With r²SCAN, we obtain for Cu4MnTe3Se (Cm) a computed E$_{gap}$ of 0.00 eV.
With GGA-PBEsol, we obtain for FeCo$_{3}$Ru$_{4}$Ni$_{6}$ (#6) a volume of 11.5 Å³/atom.
With HSE06+BSE, we obtain for ZnAl$_{2}$O$_{4}$ (#63) an exciton binding energy (lowest direct state) of 0.560 eV, an energy of the first bright exciton of 5.123 eV, an optical reflectivity at a wavelength of 589 nm of 9.013 % and a refractive index at 589 nm of 1.858. As measured, ZnAl2O4 (Fd-3m) has a refractive index of 1.78 (single crystal, at 589 nm, 298 K).
With LAK, we obtain for TaNb$_{2}$VN$_{4}$ (#25) a ΔE$_{f}$ of -1.25 eV atom⁻¹.
With SCAN0, we obtain for Sc$_{2}$Te$_{3}$ (#70) (+3.6% shear strain between [100] and [001]) a computed direct gap E$_{g}$,dir of 1.506 eV.
Calculations on UPt2Sn (P63/mmc) (+2.4% biaxial strain in the (0001) plane) with HSE (remark: doubtful) yield a total energy per atom referenced to zero strain of -19.45 meV/atom and an average in-plane normal stress (+ tensile, − compressive) of 2.150 GPa.
Calculations on BaAuCdGe$_{2}$ (#119) with rSCAN yield a computed E$_{gap}$ of 0.00 eV.
With HSE, we obtain for Ba$_{2}$MgAgAl$_{4}$ (#12) (+1.6% uniaxial strain along [010]) a density of electronic states g(E) within roughly 0.2 eV on either side of the Fermi level of 0.501 states/eV per atom and a uniaxial stress (+ tensile, − compressive) of 0.932 GPa.
Calculations on BiSbO$_{4}$ (#36) with GGA-PBEsol yield a B$_{0}$ of 104 GPa.
With SevenNet-l3i5 (machine-learned potential), we obtain for Y$_{2}$IrZn (#123) an elastic stiffness c44 of 26.55 GPa, a Poisson's ratio from the Hill-averaged bulk and shear moduli of 0.373, a longitudinal wave speed c$_{L}$ in a polycrystal of 3.710 km s⁻¹, a shear sound speed (polycrystalline) of 1.671 km s⁻¹ and a θ$_{D}$^el of 201.2 K.
Calculations on Ti3HfC3 (Cmcm) with r²SCAN yield a ΔE$_{f}$ of -0.93 eV atom⁻¹.
With mBJ, we obtain for hexagonal CrSi$_{2}$ (+1% uniaxial strain along [11-20]) a computed E$_{gap}$ of 0.54 eV. Experimentally, unstrained CrSi2 (P6222) has a band gap of 0.35 eV.
With HSE, we obtain for InVO$_{4}$ (#88) a computed direct gap E$_{g}$,dir of 3.348 eV.
With M11, we obtain for SnSiO$_{3}$ (#160) a computed E$_{gap}$ of 8.31 eV.
Calculations on TiTa$_{2}$NiSi$_{4}$ (#25) (at 3 GPa) with GGA-PBEsol yield a density of electronic states g(E) within roughly 0.2 eV on either side of the Fermi level of 0.659 states/eV per atom.
Calculations on TiSi2C3 (P3m1) with rev-vdW-DF2 yield a volume of 10.6 Å³/atom.